Calculated properties

tetragonal CdTi4P4S (space group I4/mmm, #139) / PW91 (remark: doubtful: it includes the strain energy of another functional's geometry) / formation energy per atom: -0.64 eV/atom
c-boron nitride / LDA / V/N: 5.8 Å³ per atom; vs experimental value: volume 5.91 Å³/atom (diffraction)
rhombohedral SbNbC2 (space group R3m, #160) / LDA / average electron effective mass: 0.40 mₑ
monoclinic Mo4Se7Te (space group Cm, #8), -1% [001] uniaxial strain / r2SCAN+D3(BJ) (remark: doubtful) / average electron effective mass: 0.59 mₑ
ZrSeTe, two-dimensional crystal, +2% in-plane uniaxial strain perpendicular to the shortest lattice vector, other dimensions fixed / r2SCAN / DOS near E_F (about ±0.2 eV): 0.150 states/eV per atom
hexagonal W3MoS8 (space group P-6m2, #187) / r2SCAN+rVV10 / formation energy per atom: -1.01 eV/atom
hexagonal hafnium nitride (space group P63/mmc, #194), under biaxial strain of -3% in the (0001) plane, other dimensions fixed / PBEsol / DOS near E_F (about ±0.2 eV): 0.268 states/eV per atom
monoclinic CdCu3O4 (space group Pm, #6), +2.4% biaxial strain parallel to (001) / PBEsol / maximum distance from O to its first-shell neighbors: 2.192 Å / out-of-plane strain normal to (001): -3.553 %
KLaSiS4 (space group P21/m), +1.2% biaxial strain in the (001) plane / PBEsol (remark: doubtful) / direction-averaged hole mass m_h (harmonic mean): 0.663 mₑ
B2 VRu (space group Pm-3m), +1% biaxial strain in the (001) plane / SevenNet-l3i5 (machine-learned potential) (remark: without LO-TO splitting) / highest Γ-point phonon frequency: 34 cm^-1
MgCdS2 (space group R-3m), at 12 GPa / HSE06@PBE / computed smallest direct gap: 2.745 eV
cubic HfIr2 (space group Fd-3m, #227), in the HfCo2 lattice / LDA / DOS at E_F: 0.635 states/eV per atom